Computed values

- tetragonal Al6P3As2Sb (space group P-4m2): TM volume 22.3 Å³/atom
- MgCdPb2P4 (space group I-4): GGA-PBEsol volume 26.4 Å³/atom
- trigonal Ag2Au2CaBa (space group P-3m1): r²SCAN density of states within about 0.2 eV of the Fermi level 0.334 states/eV per atom, Drude plasma energy (mean over directions) 4.221 eV, Drude plasma energy (in the basal plane) 4.715 eV, resistivity times mean free path, ρλ (mean over directions) 21.72 10⁻¹⁶ Ω m², resistivity times mean free path, ρλ (in the basal plane) 17.70 10⁻¹⁶ Ω m²
- hexagonal Zr3SrBa2O9 (space group P63/mmc): N12-SX theoretical band gap 4.89 eV
- tetragonal PbSnSi6 (space group P-42m): HSE formation energy 0.21 eV/atom
- rhombohedral ZrSe2 (zirconium diselenide) (space group R-3m), (0001) plane strained biaxially by +1.5%: HSE06+D3 theoretical smallest direct gap 1.899 eV, energy relative to the unstrained cell 4.572 meV/atom, mean in-plane stress, positive in tension 1.832 GPa [expt.: unstrained ZrSe2 (P-3m1): smallest direct gap 1.61 eV]
- Cu3Au-type Cu3Pd, external pressure of 3 GPa: GGA-PBEsol volume 12.0 Å³/atom [expt.: Cu3Pd (Pm-3m) at ambient pressure: volume 12.56 Å³/atom (diffraction)]
- orthorhombic WSnCu6Se4S4 (space group Imm2), (010) plane strained biaxially by +1.6%: r²SCAN volume 21.5 Å³/atom
- monoclinic RuTa5 (space group C2/m), uniaxial strain ∥ [010]: -3%: HSE theoretical band gap 0.00 eV
- hexagonal ScRbTe2 (space group P63/mmc), (0001) plane strained biaxially by -0.8%: MS2 volume 33.7 Å³/atom
- AlTi2N MAX phase: r²SCAN lattice constant a 2.978 Å, lattice constant c 13.61 Å, density 4.345 g/cm³, mean distance to the nearest neighbour 2.263 Å, shortest distance from Ti to its first shell of neighbours 2.077 Å, longest distance from Ti to its first shell of neighbours 2.077 Å [expt.: a = 2.991 Å (hexagonal H phase), density 4.31 g/cm³ (ceramic)]
- eta-Sn4Au (space group Ccce), uniaxial strain ∥ [100]: -3%: MACE-MPA-0 (machine-learned potential) (remark: without LO-TO splitting) highest zone-center phonon 121 cm-1